{"compound": "trigonal KPdS6I", "space_group": "P312, trigonal", "method": "MACE-MPA-0 (machine-learned potential)", "enthalpy of formation [eV per atom]": 0.14}
{"compound": "tetragonal PtCuGa2", "space_group": "P4/mmm, tetragonal", "method": "GGA-PBE", "D(E) averaged from about 0.2 eV below to about 0.2 eV above EF [states/eV per atom]": 0.307, "⟨vF⟩ [10⁵ m/s]": 7.909}
{"compound": "trigonal Ge2Sc2Te5", "space_group": "P-3m1, trigonal", "method": "r²SCAN+rVV10", "atomic volume [Å3/atom]": 28.5}
{"compound": "CaCl2-type calcium dibromide", "system": "+0.5% [010] uniaxial strain", "method": "GGA-PBEsol", "lowest optical-branch frequency at the BZ center (negative for an imaginary mode) [cm⁻¹]": 36.86, "mean high-frequency relative permittivity": 3.314, "polarization-averaged long-wavelength refractive index": 1.820}
{"compound": "Cs2Nb2I3Br3", "space_group": "Amm2", "system": "+0.5% biaxial strain in the (001) plane", "method": "LDA", "strain energy Es [meV atom⁻¹]": 0.208, "average of the two in-plane principal stresses (tension taken as positive) [GPa]": 0.206}
{"compound": "trigonal TiMoN2", "space_group": "P-3m1, trigonal", "method": "LDA", "elastic tensor component C33 [GPa]": 842.8, "elastic tensor component C44 [GPa]": 289.5, "Poisson's ratio (Hill)": 0.227, "longitudinal sound speed in the polycrystalline material [km/s]": 9.497, "vt (polycrystal) [km/s]": 5.642, "Debye temperature (elastic) [K]": 878.8}
{"compound": "cubic Fe4C", "space_group": "Pm-3m, cubic", "method": "PET-OMat-S (machine-learned potential)", "atomic volume [Å3/atom]": 10.6}
{"compound": "hexagonal WReSe4", "space_group": "P-6m2, hexagonal", "system": "pressure: 3 GPa", "method": "optB88-vdW", "D(E) averaged from about 0.2 eV below to about 0.2 eV above EF [states/eV per atom]": 0.529}
{"compound": "orthorhombic SnGe9", "space_group": "Imm2, orthorhombic", "method": "GGA-PBEsol", "enthalpy of formation [eV per atom]": 0.02}
{"compound": "orthorhombic Cs2PbO3", "space_group": "Cmc21, orthorhombic", "system": "pressure: 1 GPa", "method": "PBEsol+D3", "computed band-gap energy [eV]": 1.56}
{"compound": "ideal beta-cristobalite germanium(IV) oxide", "method": "SevenNet-0 (machine-learned potential)", "enthalpy of formation [eV per atom]": -1.54, "lab value": "GeO2 (phase not stated): formation enthalpy -129.2 kcal/mol (298 K, apparently amorphous form, calorimetry)"}
{"compound": "half-Heusler yttrium palladium bismuthide", "method": "LDA", "atomic volume [Å3/atom]": 23.8}
{"compound": "Ag5CuSn2", "space_group": "Pmm2", "system": "-3% uniaxial strain along [100]", "method": "GGA-PBE", "atomic volume [Å3/atom]": 18.6}
{"compound": "monoclinic Ti8Si5Ge3", "space_group": "P2/m, monoclinic", "method": "PET-MAD-S 1.6 (machine-learned potential)", "enthalpy of formation [eV per atom]": -0.51}
{"compound": "tetragonal Ba3SnHf2O9", "space_group": "P4/mmm, tetragonal", "method": "GGA-PBEsol", "remark": "without LO-TO splitting", "highest optical phonon frequency at Γ [cm⁻¹]": 734}
{"compound": "InGaP2", "space_group": "P-4m2", "system": "on the lattice of InGaAs2", "method": "SevenNet-l3i5 (machine-learned potential)", "remark": "without LO-TO splitting", "highest optical phonon frequency at Γ [cm⁻¹]": 308, "lab value": "unstrained InGaP2 (alloy, F-43m): highest zone-centre phonon 372 cm⁻¹ (infrared transmission)"}
{"compound": "AgAl5Se8", "space_group": "F-43m", "method": "GGA-PBE", "atomic volume [Å3/atom]": 22.5}
{"compound": "trigonal CoAuCu", "space_group": "P3m1, trigonal", "method": "GGA-PBEsol", "magnetic moment [μ_B/atom]": 0.00}
{"compound": "trigonal Si2GeSn", "space_group": "P3m1, trigonal", "system": "-1% equibiaxial strain in (0001)", "method": "GFN1-xTB (tight binding)", "strain energy Es [meV atom⁻¹]": 2.101, "average of the two in-plane principal stresses (tension taken as positive) [GPa]": -1.335}
{"compound": "cubic HfSi2 (hafnium disilicide)", "space_group": "Fm-3m, cubic", "method": "MACE-MPA-0 (machine-learned potential)", "energy difference ΔE with respect to the Cmcm phase [meV atom⁻¹]": 819.6}
{"compound": "cubic Ta6AgAl", "space_group": "Pm-3, cubic", "system": "+1.5% biaxial strain parallel to (001), zero out-of-plane strain", "method": "LDA", "D(E) averaged from about 0.2 eV below to about 0.2 eV above EF [states/eV per atom]": 1.425, "strain energy Es [meV atom⁻¹]": 10.74, "average of the two in-plane principal stresses (tension taken as positive) [GPa]": 6.771}
{"compound": "hexagonal Al2SeS", "space_group": "P-6m2, hexagonal", "system": "+1.5% equibiaxial strain in (0001)", "method": "GW (G₀W₀@PBE)", "computed band-gap energy [eV]": 2.12}
{"compound": "trigonal GeTaCSn", "space_group": "P3m1, trigonal", "method": "GGA-PBEsol", "D(E) averaged from about 0.2 eV below to about 0.2 eV above EF [states/eV per atom]": 0.663}
{"compound": "monoclinic TiMoH", "space_group": "Cm, monoclinic", "system": "-2.4% equibiaxial strain in (100)", "method": "r²SCAN", "computed band-gap energy [eV]": 0.00}